Simulation summary

PBEsol predicts that WTa14Ti [Cmmm, orthorhombic] has a shear modulus of 68 GPa and a Young's modulus of 185 GPa.
r2SCAN+rVV10 predicts that In2KSb2 [C2/m, monoclinic] has a shear modulus of 11 GPa and a Young's modulus of 30 GPa.
r2SCAN predicts that Ga3CuLa [P4/nmm, tetragonal] has a shear modulus of 35 GPa and a Young's modulus of 92 GPa.
r2SCAN+rVV10 predicts that cubic scandium sesquioxide has a shear modulus of 87 GPa and a Young's modulus of 226 GPa. When it is measured, the shear modulus is 90.5 GPa (on a polycrystal) and the Young's modulus is 200 GPa (cubic).